Computed values

According to SOGGA, iron boride (Fe5B2) in Cmmm has a net spin moment of 1.53 μ_B/atom.
At the HSE06 level, VCr2Pt8 in Immm shows a net spin moment of 0.64 μ_B/atom.
At the r2SCAN+SOC level, titanium iridium cobalt silicide (TiIrCoSi) in F-43m (remark: not the ground state) shows a net spin moment of 0.50 μ_B/atom.
According to WC, cubic cobalt(II) oxide in Fm-3m has a net spin moment of 1.29 μ_B/atom.
According to LDA, a (100) surface slab of Mn-Pd-Ga compound MnPd2Ga (film thickness ca. 8 Å, Miller indices {110} in the underlying tetragonal lattice, In substitution at the outermost Ga positions) has a net spin moment of 1.04 μ_B/atom.
In the lab, UAsS (P4/nmm) shows a saturation moment per atom of 0.39 μB (4.2 K, spontaneous moment from easy-axis magnetisation). At the TM level, UAsS in P4/nmm shows a net spin moment of 0.78 μ_B/atom.
At the HSE06 level, the (11-20) surface of CuAlF6 in R-3 (4.8 Å film) shows a net spin moment of 0.00 μ_B/atom.
At the HSE06 level, CoTeBr in Pmmn shows a net spin moment of 0.12 μ_B/atom.
According to PBEsol, the (010) face of Mn-Fe-Co compound MnFe5Co2 in Cmm2 (5.9 Å slab) (remark: doubtful: the cells may be in different spin or electronic states, so their differences needn't come from the stated change) has a net spin moment of 2.09 μ_B/atom.
According to r2SCAN, a (110) film of InMnI3 (about 8 Å thick (on the ordered crystal's own axes), with Br for the outermost I) has a net spin moment of 1.00 μ_B/atom.
At the HSE06 level, HfVO4 in Pmc21 shows a net spin moment of 0.17 μ_B/atom.
At the PBEsol+SOC level, TmPd2Sn in Fm-3m shows a net spin moment of 0.32 μ_B/atom.